Calculations on RuFeF6 in R-3, rhombohedral with r²SCAN+rVV10 yield an atomic volume of 12 Å³/atom.

Calculations on Ni5Sb in C2/m, monoclinic with DFT-r2SCAN yield an atomic volume of 12 Å³/atom.

With r²SCAN+rVV10, we obtain for KInSnS4 in P21/m an atomic volume of 26 Å³/atom.

Calculations on chromium vanadate in I41md, tetragonal with PBE+U yield an atomic volume of 10 Å³/atom. Experimentally, CrVO4 (Cmcm) has a volume of 11.38 Å³/atom (diffraction).

With HSEsol, we obtain for Sr3AsS2 in P-62m, hexagonal an atomic volume of 28 Å³/atom.

With DFT-r2SCAN, we obtain for Os2CeB2 in Fddd, orthorhombic (spin-unpolarized) an atomic volume of 15 Å³/atom.

With r²SCAN+rVV10, we obtain for Rb2PtBr6 in P-3m1 an atomic volume of 32 Å³/atom.

With DFT-r2SCAN, we obtain for FeK2O3F in P-3m1, trigonal an atomic volume of 18 Å³/atom.

Calculations on dibarium ferrite in Cm, monoclinic with DFT-r2SCAN yield an atomic volume of 16 Å³/atom.

Calculations on BCl3 in P63/m with r²SCAN+D4 yield an atomic volume of 26 Å³/atom. Experimentally, it has a volume of 26.21 Å³/atom (diffraction).

Calculations on arsenic trioxide in Pnn2, orthorhombic with DFT-r2SCAN yield an atomic volume of 14 Å³/atom. As measured, As2O3 (P21/c) has a volume of 15.30 Å³/atom (diffraction).

Calculations on MoO2Cl2·H2O in Pmn21 with r²SCAN+D4 yield an atomic volume of 15 Å³/atom. When it is measured, the volume is 15.51 Å³/atom (diffraction).